- ThSiS (I4/mmm), Ge substituting for Si, 1 in 10: DFT-r2SCAN lattice parameter along the a axis 3.917 Å, lattice parameter c 17.21 Å, ⟨dNN⟩ (dopant site, 8-fold coordination) 2.951 Å, relative variation of the volume per atom 0.251 %
- GaInO4Zn (R3m, No. 160), fluorine substituting for oxygen (FO) (next to 1 Ga and 3 Zn), 3.57% F-doped: DFT-PBE lattice parameter along the a axis 3.368 Å, lattice parameter c 26.37 Å, ⟨dNN⟩ (dopant site, 4-fold coordination) 2.233 Å, relative variation of the volume per atom 1.260 %
- MoO3-II (P2_1/m, No. 11): rev-vdW-DF2 lattice parameter along the a axis 3.902 Å, cell parameter along the b axis 3.703 Å, lattice parameter c 7.264 Å, volumetric mass density 4.682 g cm⁻³, average nearest-neighbor distance 1.770 Å, lattice angle β of the conventional cell 103.4 ° [experiment: a = 3.954, b = 3.687, c = 7.095 Å (on the paper's own axes); MoO3 (orthorhombic, Pnma): density = 4.692 g/cm³]
- GaP (I-4m2, No. 119), tin substituting for gallium (SnGa), doped with 12.5% tin and biaxially strained by +2.4% in the (001) plane: DFT-PBEsol lattice parameter along the a axis 3.936 Å, lattice parameter c 5.397 Å, ⟨dNN⟩ (dopant site, 4-fold coordination) 2.521 Å, relative variation of the volume per atom 1.499 %
- HfTe2 (P-3m1, No. 164), arsenic substituting for tellurium (AsTe), 1-in-18 doping, with -2% equibiaxial strain parallel to (0001): PBE+D3(BJ) lattice parameter along the a axis 3.811 Å, lattice parameter c 6.596 Å, ⟨dNN⟩ (dopant site, 3-fold coordination) 2.630 Å, relative variation of the volume per atom -0.728 %
- zinc-blende InSb, arsenic substituting for antimony (AsSb), site fraction 1/16: DFT-PBE lattice parameter along the a axis 6.611 Å, ⟨dNN⟩ (dopant site, 4-fold coordination) 2.723 Å, relative variation of the volume per atom -1.286 %
- ordered WS1.5Te0.5 (P3m1, No. 156): rev-vdW-DF2 lattice parameter along the a axis 3.256 Å, lattice parameter c 12.82 Å
- Mg3SSe2 (P3m1), Cl substituting for S, 1 in 4: DFT-PBE lattice parameter along the a axis 4.208 Å, lattice parameter c 10.26 Å, ⟨dNN⟩ (dopant site, 4-fold coordination) 2.696 Å, relative variation of the volume per atom 2.604 %